DFT results

Within DFT (PBEsol), trigonal MgZnO<sub>2</sub> [No. 156] (-4.5% biaxial strain in the (0001) plane) is found to have an E<sub>strain</sub> of 34.11 meV/atom and an avg. in-plane stress (+ = tension) of -10.57 GPa. Within DFT (PBEsol), rhombohedral potassium hexafluoroarsenate(V) (KAsF<sub>6</sub>) [No. 148] is found to have a wavenumber of the lowest-lying optical phonon at the Brillouin zone centre (negative if imaginary) of 48.23 cm-1, a mean clamped-ion dielectric constant of 2.022, a static refractive index n(0) averaged over directions of 1.422 and an optical anisotropy Δn (n<sub>e</sub> − n<sub>o</sub>) of 0.014. A sheet of MoWTe4 (+1.5% biaxial strain in its plane) was studied in r2SCAN meta-GGA, where its electron affinity equals 3.80 eV. rhombohedral AlGaO<sub>3</sub> [No. 148] (-3% biaxial strain in the (0001) plane) was studied in HSE06@PBE, where its computed minimum direct band gap equals 6.416 eV. As measured, AlGaO3 (alloy, R-3c) has a band gap of 6.45 eV (film, XPS energy-loss onset). Within LDA+U, super-tetragonal bismuth iron oxide (-0.8% biaxial strain in the (001) plane) is found to have a computed VBM–CBM gap of 1.52 eV. Within DFT (PBEsol), hexagonal cadmium(II) telluride (CdTe) [No. 194] is found to have an electronic density of states near the Fermi level (within about 0.2 eV) of 0.221 states/eV per atom and a mean magnitude of the group velocity on the Fermi surface of 4.567 10⁵ m/s. Within DFT (PBE), hexagonal YCoGa<sub>9</sub> [No. 194] is found to have a ΔH<sub>f</sub> of -0.21 eV/atom. orthorhombic TaOTe [No. 65] was studied in DFT (PBE), where its electronic density of states near the Fermi level (within about 0.2 eV) equals 0.618 states/eV per atom. Ca2Cr2Rh3C4 [Fmmm] was studied in DFT (PBE), where its ΔH<sub>f</sub> equals -0.08 eV/atom. Within DFT (PBE), PrCo9P5 [P63/mmc] is found to have a unit cell dimension a of 6.668 Å and a unit cell dimension c of 9.813 Å. Within PET-OMat-S (machine-learned potential), NaSr2SiI [P4mm] (+2% uniaxial strain along [001]) is found to have a wavenumber of the lowest-lying optical phonon at the Brillouin zone centre (negative if imaginary) of 42.50 cm-1. rhombohedral TaNbCN [No. 160] was studied in r2SCAN meta-GGA, where its electronic density of states near the Fermi level (within about 0.2 eV) equals 0.266 states/eV per atom and its mean magnitude of the group velocity on the Fermi surface equals 8.185 10⁵ m/s. tetragonal dihydrogen monoxide (H<sub>2</sub>O) [No. 102] (+2.4% uniaxial strain along [001]) was studied in GW (G₀W₀@PBE), where its computed minimum direct band gap equals 9.021 eV. When unstrained H2O (ice, P63/mmc) is measured, the optical gap is 7.4 eV (ultraviolet absorption edge). LuF3 [P-3c1] (+1.2% uniaxial strain along [0001]) was studied in HSE06@PBE, where its computed minimum direct band gap equals 10.74 eV. rhombohedral InGa<sub>4</sub>P<sub>5</sub> [No. 160] was studied in GFN1-xTB (tight binding), where its wavenumber of the lowest-lying optical phonon at the Brillouin zone centre (negative if imaginary) equals 42.76 cm-1. orthorhombic In<sub>2</sub>Ga<sub>4</sub>AlN<sub>7</sub> [No. 44] was studied in DFT (PBEsol), where its V/N equals 12.3 Å^3/atom.